DFT results

WPdPt in Cmcm, no. 63 / PET-OMat-S (machine-learned potential) / average volume per atom: 15.3 Å³ per atom
BaSrPt₂Ga₂ in P3̄m1, no. 164 / SCAN+rVV10 / average volume per atom: 24.6 Å³ per atom
Lu₃ScIn₄ in I4/mmm, no. 139 / r2SCAN+SOC / average volume per atom: 23.9 Å³ per atom
tetragonal barium peroxide in I4/mmm, no. 139, -1% uniaxial strain along [100] / DFT-r2SCAN / average volume per atom: 16.5 Å³ per atom; vs measured: unstrained BaO2 (I4/mmm): volume = 16.52 Å³/atom (diffraction)
MgPt₂In in I4/mmm, no. 139 / MACE-MPA-0 (machine-learned potential) / average volume per atom: 16.9 Å³ per atom
Cu₄TiTe₄ in I4̄2m, no. 121 / r2SCAN+SOC / average volume per atom: 23.8 Å³ per atom
TaSiP in P4/nmm / DFT-PBEsol / average volume per atom: 14.8 Å³ per atom
Cs₂LiMoF₆ in Fm3̄m, no. 225 / DFT-HSE06 / average volume per atom: 16.5 Å³ per atom
Ag₂HgSiSe₃Te in Cm, no. 8, -0.75% biaxial strain in the (001) plane / DFT-HSE06 / average volume per atom: 27.2 Å³ per atom
Fr₃At₂IBr₃Cl₃ in Cm, no. 8 / PET-MAD-S 1.6+D3(BJ) (machine-learned potential) / average volume per atom: 38.2 Å³ per atom
RbScIn₂Cl₆ in R3, no. 146 / DFT-PBEsol / average volume per atom: 31.6 Å³ per atom
magnesium germanium nitride in I4̄2d, no. 122 / WC / average volume per atom: 12.0 Å³ per atom
CdHgS₂ in P4̄m2, no. 115, at 8 GPa / Stillinger-Weber (force field) / average volume per atom: 22.5 Å³ per atom
Sc₃In₃Al₂N₈ in P2/m, no. 10 / DFT-PBEsol / average volume per atom: 11.0 Å³ per atom
Ag2HgGeS3Te in Cm / optPBE-vdW / average volume per atom: 26.1 Å³ per atom
VMoSi3Ge in Cm, +3% biaxial strain in the (100) plane / DFT (LDA) / average volume per atom: 13.7 Å³ per atom
HfTaIn4 in P4/mmm, +2% biaxial strain in the (001) plane / BLYP / average volume per atom: 24.9 Å³ per atom
RaAu₂Br₆ in Immm, no. 71 / PET-MAD-S 1.6 (machine-learned potential) / average volume per atom: 32.5 Å³ per atom
Au in Fm-3m, -1.5% uniaxial strain along [001] / EAM (force field) / average volume per atom: 16.8 Å³ per atom; vs measured: unstrained Au (Fm-3m): volume = 16.96 Å³/atom (diffraction)
CuNbO₃ in R3̄, no. 148 / MACE-MPA-0 (machine-learned potential) / average volume per atom: 12.0 Å³ per atom; vs measured: CuNbO3 (C2/m): volume = 13.54 Å³/atom (diffraction)
LaBiAl2O6 in Imm2 / SevenNet-0+D3(BJ) (machine-learned potential) / average volume per atom: 10.9 Å³ per atom
LiNi in R3̄m, no. 166 / PET-OMat-S (machine-learned potential) / average volume per atom: 12.7 Å³ per atom
Ga2GeTe in I-42d, at 4 GPa / DFT (LDA) / average volume per atom: 24.0 Å³ per atom
RbMgSb in P4/nmm, no. 129, at 1 GPa / DFT-r2SCAN / average volume per atom: 32.8 Å³ per atom
GaAl₃N₂P₂ in Cmm2, no. 35 / DFT-HSE06 / average volume per atom: 14.9 Å³ per atom
CaAl₂C₂ in P3̄m1, no. 164 / DFT-r2SCAN / average volume per atom: 13.0 Å³ per atom
rutile germanium dioxide in P4₂/mnm, no. 136, -2% uniaxial strain along [110] / DFT-r2SCAN / average volume per atom: 9.2 Å³ per atom; vs measured: unstrained GeO2 (P42/mnm): volume = 9.26 Å³/atom (diffraction)
La2RuCuC in P4/mmm / DFT-PBEsol / average volume per atom: 20.9 Å³ per atom
MnGaSi in I4/mmm, no. 139, +2% biaxial strain in the (001) plane / DFT-r2SCAN / average volume per atom: 13.6 Å³ per atom
Ga₂SiSe in I4̄2d, no. 122, +1% biaxial strain in the (100) plane / SevenNet-l3i5 (machine-learned potential) / average volume per atom: 24.9 Å³ per atom
SrH2SnO2BrCl in Cm / DFT-PBEsol / average volume per atom: 17.6 Å³ per atom
AlZr₃Ti₂ in P4/mmm, no. 123 / r2SCAN+SOC / average volume per atom: 20.1 Å³ per atom